First-principles data

Pb8SeS3Te4 (R-3m) / DFT (PBEsol) / formation energy from the elements: -0.5 eV/atom
Na₂LiSbO₄ (No. 187) / MACE-MPA-0 (machine-learned potential) / formation energy from the elements: -1.5 eV/atom
Hf2TiCN2 (P3m1) / rev-vdW-DF2 (remark: doubtful: it includes the strain energy of another functional's geometry) / formation energy from the elements: -1.7 eV/atom
MoSTe (No. 8) / PBE+D3(BJ) / formation energy from the elements: -0.6 eV/atom
Ga₅AlN₆ (No. 157) / PET-OMat-S (machine-learned potential) / formation energy from the elements: -0.7 eV/atom
Y₂Al₃GaN₆ (No. 1) / PET-OMat-S (machine-learned potential) / formation energy from the elements: -1.3 eV/atom
Lu2Se3 (Immm) / r2SCAN meta-GGA / formation energy from the elements: -2.1 eV/atom
Pt₆Ag₅Au (No. 139) / DFT (PBEsol) / formation energy from the elements: 0.0 eV/atom
MgZnCl₄ (No. 10) / PET-MAD-S 1.6+D3(BJ) (machine-learned potential) / formation energy from the elements: -1.8 eV/atom
3R-molybdenum(IV) selenide (No. 160) / PBE+D3(BJ) / formation energy from the elements: -0.7 eV/atom; vs experiment: MoSe2 (P63/mmc): formation enthalpy -234.2 kJ/mol (powder, 298.15 K, fluorine-combustion calorimetry)
Hf₂Se₃S (No. 8) / PET-MAD-S 1.6+D3(BJ) (machine-learned potential) / formation energy from the elements: -1.6 eV/atom
InGaAs₂ (No. 156) / PET-OMat-S+D3(BJ) (machine-learned potential) / formation energy from the elements: -0.2 eV/atom
Ca₂ZrTiO₆ (No. 12) / SevenNet-l3i5 (machine-learned potential) / formation energy from the elements: -3.2 eV/atom
Ta₂NbC₃ (No. 164) / DFT (PBEsol) / formation energy from the elements: -0.7 eV/atom
K3B2TaNb2O12 (Amm2) / r2SCAN meta-GGA / formation energy from the elements: -2.8 eV/atom
Cs₆OBr₄ (No. 167) / DFT (PBE) (remark: doubtful: it includes the strain energy of another functional's geometry) / formation energy from the elements: -1.6 eV/atom
lead zirconate titanate 50/50 (No. 38) / DFT (PBE) / formation energy from the elements: -2.4 eV/atom
α-tin(II) oxide (No. 129) / vdW-DF-cx / formation energy from the elements: -1.4 eV/atom; vs experiment: formation enthalpy -68.4 kcal/mol (single crystal, 298 K)
HfZr₃Al₁₂ (No. 38) / DFT (PBEsol) (remark: doubtful: it relaxed to a cell whose proportions differ from the given one's by over 8%) / formation energy from the elements: -0.5 eV/atom
MnBi₂Te₄ (No. 166), two-dimensional structure, 1L / SevenNet-l3i5 (machine-learned potential) (remark: doubtful: it includes the strain energy of another functional's geometry) / formation energy from the elements: -0.2 eV/atom
In₃AlGa₂Se₃Te₃, two-dimensional structure / PET-OMat-S (machine-learned potential) / formation energy from the elements: -0.4 eV/atom
Ta2WSi6 (C222) / DFT (PBEsol) / formation energy from the elements: -0.5 eV/atom
HfZr₂N₃ (No. 164) / DFT (PBEsol) / formation energy from the elements: -2.0 eV/atom
Nb₄TaC₄N (No. 38) / DFT (PBE) / formation energy from the elements: -0.4 eV/atom